Simulation summary

Task: estimate the r2SCAN result for cubic Cs<sub>2</sub>LiScF<sub>6</sub> (cesium lithium scandium fluoride) in Fm-3m, No. 225.
Answer: theoretical band gap 7.41 eV

Task: estimate the r2SCAN result for Cd3UO6 in P21/c.
Answer: theoretical band gap 2.01 eV

Q: What does r2SCAN give for NaGa2Al2 in I4/mmm?
A: The theoretical band gap is 0.00 eV.

Task: estimate the HSE06 result for K2MgZnP2 in Pmmn.
Answer: theoretical band gap 1.61 eV

Q: What does r2SCAN give for rhombohedral dysprosium oxyfluoride in R-3m, No. 166 (remark: 4f levels left out)?
A: The theoretical band gap is 5.54 eV.

Q: What does HSE06 give for orthorhombic phosphorus oxynitride in P222<sub>1</sub>, No. 17?
A: The theoretical band gap is 6.88 eV.

Task: estimate the HSE06 result for Sr3Sc2O5Cl2 in I4/mmm.
Answer: theoretical band gap 5.78 eV

Q: What does HSE06 give for monoclinic SrHgF<sub>4</sub> (strontium mercury fluoride) in C2/c, No. 15?
A: The theoretical band gap is 4.33 eV.

Q: What does r2SCAN give for hexagonal ThPtSb (thorium platinum antimonide) in P-6m2, No. 187?
A: The theoretical band gap is 0.00 eV.

Q: What does r²SCAN+rVV10 give for α-terbium metaborate (remark: 4f levels left out)?
A: The theoretical band gap is 6.41 eV.

Task: estimate the r2SCAN result for orthorhombic SiOS in I2<sub>1</sub>2<sub>1</sub>2<sub>1</sub>, No. 24.
Answer: theoretical band gap 4.01 eV

Task: estimate the HSE06 result for triclinic CrMn<sub>12</sub>Ni<sub>3</sub>Si<sub>26</sub> (chromium manganese nickel silicide) in P1, No. 1.
Answer: theoretical band gap 0.00 eV

Task: estimate the HSE06 result for BiBr3 in P21/c.
Answer: theoretical band gap 3.38 eV

Task: estimate the HSE06 result for orthorhombic CuBeF<sub>4</sub> (copper beryllium fluoride) in Pnma, No. 62.
Answer: theoretical band gap 4.49 eV

Q: What does HSE06 give for rhombohedral Tl<sub>2</sub>Ba<sub>2</sub>Si<sub>2</sub>O<sub>7</sub> in R-3m, No. 166?
A: The theoretical band gap is 3.20 eV.

Measurements on W0.5Mo0.5S2 (alloy, P63/mmc) find a band gap of 1.4 eV (photoluminescence at ambient conditions).
Q: What does HSE06 give for monoclinic ordered W<sub>0.5</sub>Mo<sub>0.5</sub>S<sub>2</sub> in Cm, No. 8?
A: The theoretical band gap is 0.00 eV.